First-principles data

BEEF-vdW predicts that PbAt₂ (space group No. 36) has a V/N of 51.4 Å³ per atom.
PBEsol gives Ga3AlPAs3 (space group Pmm2) (+3% biaxial strain in the (001) plane) (remark: without LO-TO splitting) an ω_max(Γ) of 396 1/cm.
rVV10 gives In₂SSe₂ (space group No. 166) a lowest q = 0 optical phonon frequency ν_opt (minus sign if imaginary) of -118.2 1/cm.
PBEsol gives Li3As (space group Fm-3m) a lowest q = 0 optical phonon frequency ν_opt (minus sign if imaginary) of 192.6 1/cm.
MACE-MPA-0 (machine-learned potential) predicts that MnFe₂Co₃ (space group No. 123) has a bulk modulus K of 203 GPa.
LDA gives SnCdS₂ (space group No. 156) (on the lattice of SnHgS2) (remark: doubtful: it relaxed to a cell whose proportions differ from the given one's by over 8%) a lowest q = 0 optical phonon frequency ν_opt (minus sign if imaginary) of 25.98 1/cm.
LDA gives Sc₄SnO₂Se (space group No. 187) a density of states N(E) averaged over approximately E_F ± 0.2 eV of 0.385 states/eV per atom.
MACE-MPA-0 (machine-learned potential) gives TaPtPd₄ (space group No. 10) a Γ-point frequency of the computational cell's topmost phonon branch of 208.6 1/cm.
PBEsol gives GeTi₂SiSb₂ (space group No. 115) a c33 of 230.6 GPa, a c44 of 100.8 GPa, an orientationally averaged unscreened plasma frequency of 3.914 eV, a Drude plasma frequency for light polarized in the basal plane of 4.500 eV, a c-axis unscreened plasma energy of 2.338 eV and a ρ_0λ averaged over transport directions of 16.82 10⁻¹⁶ Ω m².
PET-OMAD-S (machine-learned potential) predicts that ScInAlN₃ (space group No. 156) has a formation energy per atom of -1.01 eV per atom.
PBEsol gives cinnabar-type CdTe (space group P3121) (-0.5% uniaxial strain along [1-100]) (remark: without LO-TO splitting) an ω_max(Γ) of 170 1/cm. Experiment gives unstrained CdTe (F-43m) a highest zone-centre phonon of 141 cm⁻¹ (Raman scattering).
PET-OMat-S (machine-learned potential) gives NiWF6 (space group R-3) a c44 of 31.93 GPa, a Poisson's ratio (Voigt–Reuss–Hill average) of 0.167, a v_L (polycrystal) of 3.130 km s⁻¹, a transverse sound velocity v_t of the polycrystalline aggregate of 1.978 km s⁻¹ and an elastic Debye temperature θ_D of 267.2 K.
HSE06 predicts that CsRbSn₂O₃ (space group No. 166) (-0.8% biaxial strain in the (10-10) plane) (remark: without LO-TO splitting) has an ω_max(Γ) of 701 1/cm.
PET-OMat-S (machine-learned potential) predicts that In₄GaAsSb₄ (space group No. 44) (+1.2% biaxial strain in the (001) plane) has a V/N of 34.2 Å³ per atom.
LDA predicts that ZrNi₃B (space group No. 221) has a lowest q = 0 optical phonon frequency ν_opt (minus sign if imaginary) of -114.2 1/cm.
r2SCAN+SOC predicts that LaWF6 (space group Fm-3m) (on the lattice of ScWF6) has a density of states N(E) averaged over approximately E_F ± 0.2 eV of 0.954 states/eV per atom.
PBEsol+DMFT predicts that Rh₅Cd (space group No. 123) has a largest persistent d-electron local moment in the paramagnet of 0.152 μB, a largest instantaneous d-electron local moment of 1.330 μB and a quasiparticle mass renormalisation of 1.247.
PBEsol gives MoWO6 (space group P4/n) a V/N of 13.5 Å³ per atom.
r2SCAN gives Ca₅VO₆ (space group No. 12) (-2% uniaxial strain along [010]) (remark: not the ground state; without LO-TO splitting) an ω_max(Γ) of 499 1/cm.
r2SCAN predicts that Ag₃BiSe₄ (space group No. 121) (remark: without LO-TO splitting) has an ω_max(Γ) of 169 1/cm.
r2SCAN gives NiCu₄ (space group No. 87) a cell parameter a of 5.604 Å, a unit-cell edge length c of 3.561 Å, a ρ of 9.292 g/cm^3, an average nearest-neighbor distance of 2.500 Å, a shortest Cu–X distance (X in the first shell) of 2.499 Å and a longest Cu bond length in the first coordination shell of 2.523 Å.
AM05 predicts that NaAlSe2 (space group R-3m) has a calculated band gap of 1.63 eV.
PET-OMAD-S (machine-learned potential) gives Ti2CuAl5 (space group P4/mmm) (remark: without LO-TO splitting) an ω_max(Γ) of 343 1/cm.
HSE06 gives A15 V₃Sb (remark: without LO-TO splitting) an ω_max(Γ) of 287 1/cm.
SOGGA predicts that KRb₂CuO₂ (space group No. 139) has an electron band mass of 1.34 m_0.
r2SCAN+rVV10 predicts that CoAg₅ (space group No. 65) (remark: not the ground state) has a calculated band gap of 0.00 eV.
PET-OMat-S (machine-learned potential) predicts that LiCu₂VSe₃S (space group No. 8) has a V/N of 23.4 Å³ per atom.
PBEsol predicts that ScAg₂Zn₃ (space group No. 191) has a formation energy per atom of -0.21 eV per atom.
rMS-RPBEl predicts that CaMg₅Se₆ (space group No. 8) (remark: doubtful: it includes the strain energy of another functional's geometry) has a mixing enthalpy with respect to F4̄3m MgSe and F4̄3m CaSe of 15.83 meV/atom.
PBEsol predicts that aluminium selenide (space group No. 9) (+1% biaxial strain in the (001) plane) has a total (electronic + ionic) dielectric constant of 9.9.
HSE06 gives LaLuCu₂O₂Te₂ (space group No. 99) a calculated minimum direct band gap of 2.135 eV, a m_h* (harmonic average over directions) of 0.385 m_0, a G_Hill of 26.62 GPa, a Young's modulus (Voigt–Reuss–Hill average) of 71.46 GPa, a c11 of 155.0 GPa and a c12 of 42.89 GPa.
PET-MAD-S 1.6 (machine-learned potential) predicts that MgAu2SnTe4 (space group I-4) has a V/N of 32.9 Å³ per atom.